Within HSE06, rocksalt ScSe(110) surface (No. 225) (9.5 Å thick film) is found to have a calculated band gap of 0.00 eV. Within MACE-MPA-0 (machine-learned potential), Ru at the Co position in CoCuInNb (No. 216) (substitution level 1/8) is found to have a substitution energy of -0.01 eV. Within HSE06, a neutral V vacancy in TiV2MoO10 (P4) (28-atom cell) (remark: doubtful: differences from other cells or methods may come from unequal k-meshes, smearings or other settings) is found to have a max. atomic spin moment m_s of 0.423 μB. Within vdW-DF-cx, C3La2Mo2(010) surface (No. 12) (8.6 Å thick film) is found to have a vacuum work function of 2.41 eV. Within HSE06, Li at the Pd position (next to 3 Ca and 6 In) in CaInPd (No. 157) (substitution level 1/9) is found to have a substitution energy of 1.49 eV. Within LDA, a (110) slab of CsS3Sn (roughly 7 Å in thickness, outermost S sites occupied by Te) is found to have an ionisation energy of 5.11 eV. Within HSE06+D3(BJ), a two-dimensional crystal of PtSe4Te (No. 2) (2 ML) is found to have a calculated minimum direct energy gap of 0.994 eV. Within AM05, Al7Cu2NiPt2 (No. 8) (remark: doubtful: it includes the strain energy of another functional's geometry) is found to have a formation energy per atom of -0.41 eV atom⁻¹. Mg6OSSi2 (No. 12) was studied in revTPSS (remark: doubtful: it includes the strain energy of another functional's geometry), where its mixing enthalpy with respect to Imma Mg3SiO and Imma Mg3SiS equals 37.45 meV per atom. Ge at the Si position in S5Sc6Si (No. 12) (substitution level 1/4) was studied in HSE06 (remark: doubtful: it includes the strain energy of another functional's geometry), where its substitution energy equals -0.16 eV. Experimentally, In0.6Al0.4P (alloy, P63mc) has a band gap of 2.23 eV (nanostructure, 300 K, photoluminescence). ordered In0.6Al0.4P(010) surface (No. 12) (7.5 Å thick film) was studied in HSE12+SOC, where its calculated band gap equals 0.00 eV. As at the Bi position in BiSb3Y4 (No. 221) (substitution level 1/4) was studied in rMS-RPBEl (remark: doubtful: it includes the strain energy of another functional's geometry), where its substitution energy equals -1.18 eV. CuHf2In(100) surface (No. 139) (11.0 Å thick film) was studied in r²SCAN, where its E_surf equals 1.75 J m-2. A neutral Sb antisite on the Bi site in Bi2Pd6SbSr3 (No. 164) (36-atom supercell, elemental reference states) was studied in r2SCAN+D3(BJ) (remark: doubtful: it includes the strain energy of another functional's geometry), where its formation energy E_f equals -0.28 eV. Fe5Sn(110) surface (No. 12) (14.2 Å thick film) was studied in r²SCAN, where its net spin moment equals 2.27 μB/atom. Within r2SCAN+SOC, the (11-20) surface of BaPtZn (P63/mmc) (6.6 Å film) is found to have a vacuum work function of 2.91 eV.